* ordered Ta₀.₅Nb₀.₅Pt₃ (Pmm2, no. 25): PET-OMat-S (machine-learned potential) volume 15.9 Å³ per atom
* Ca₂Ir₂Al₃ (C2/m, no. 12): PBEsol volume 19.5 Å³ per atom
* CsTl2NbTeSe3 (Cm): HSE06 volume 36.9 Å³ per atom
* RhPtNi₂ (I4̄m2, no. 119): MACE-MPA-0 (machine-learned potential) volume 13.1 Å³ per atom
* YLuSc2Ta4O16 (C2): r2SCAN volume 11.6 Å³ per atom
* YAuGe (Cmc21): PBEsol volume 20.3 Å³ per atom; vs measured: YAuGe (P63mc): volume = 20.52 Å³/atom (diffraction)
* NbNi₄Al₅ (P4/mmm, no. 123): PBEsol volume 12.6 Å³ per atom
* Cs₂AsPS₆ (Imm2, no. 44): r2SCAN volume 32.0 Å³ per atom
* Zr2Fe8SiGe3 (Amm2): MACE-MPA-0 (machine-learned potential) volume 13.4 Å³ per atom
* TmMn₂Ge₂ (I4/mmm, no. 139): PBEsol volume 16.1 Å³ per atom
* Zr₄C₂N (Cmmm, no. 65): PBEsol volume 14.2 Å³ per atom
* SrCuGe₂ (P2₁/m, no. 11): PBEsol volume 20.1 Å³ per atom
* AlVO4 (Cmcm): PET-OMat-S (machine-learned potential) volume 11.3 Å³ per atom
* CaLa₂RhO₆ (R3̄, no. 148): r2SCAN volume 13.6 Å³ per atom
* Mg₂PbSiP₄ (I4̄, no. 82): PET-OMat-S+D3(BJ) (machine-learned potential) volume 23.1 Å³ per atom
* YGaO₃ (R3̄c, no. 167): rSCAN volume 11.1 Å³ per atom